First-principles data

AgNbO3 (Pbcm)
functional: HSE06
computed least direct gap: 3.41 eV
measured: optical gap = 2.8 eV (roughly, at an unstated temperature, by optical absorption, on a polycrystal)

FeOCl (Pmmn)
functional: r2SCAN0
spin moment of Fe: 4.02 μB

CuMnO2 (C2/m), on the r2SCAN+U structure
functional: r2SCAN0
computed least direct gap: 3.16 eV

WAl₄ intermetallic (Cm)
functional: B3LYP
net moment: 0.0 μB/atom

rock salt RbI (Fm-3m), geometry optimized at the r²SCAN+rVV10 level
functional: r2SCAN+rVV10 with independent particles and G0W0's gap, at long wavelengths
refractive index: 1.61
birefringence: 0.000
measured: refractive index = 1.67 (at 488 nm)

cubic Laves phase GdAl₂
functional: vdW-DF2
net moment: 2.4 μB/atom
measured: saturation moment per atom = 2.37 μB (MgCu2 type, single crystal, 4.2 K, induction magnetometry)

body-centered cubic Ba
functional: HSE06
volume: 67 Å³/atom
measured: volume = 63.44 Å³/atom (300 K, diffraction)

Sr₂Si₅N₈ (Pmn2₁), r2SCAN-optimized structure
functional: HISS
computed least direct gap: 5.15 eV
measured: optical gap = 4.4 eV (approximate, reflection spectrum)

Magnéli phase W₁₀O₂₉
functional: BEEF-vdW
energy of formation: -2.1 eV/atom
measured: formation enthalpy = -16200 kJ/mol for W20O58 (monoclinic)

2-MnP₄ (P-1)
functional: PBE+U
computed band gap: 0.0 eV
measured: MnP4 (monoclinic 8-layer (8L), C2/c): band gap = 0.28 eV (single crystal, thermal gap, twice the resistivity activation energy, resistivity vs temperature)

NbCo3 (P63mc)
functional: LAK
lattice constant a: 4.860 Å
lattice constant c: 15.871 Å

Ba(IO₃)₂·H₂O (C2/c)
functional: r2SCAN
energy of formation: -1.1 eV/atom
measured: formation enthalpy = -316 kcal/mol for Ba(IO3)2(H2O), or -1.142 eV/atom (298 K)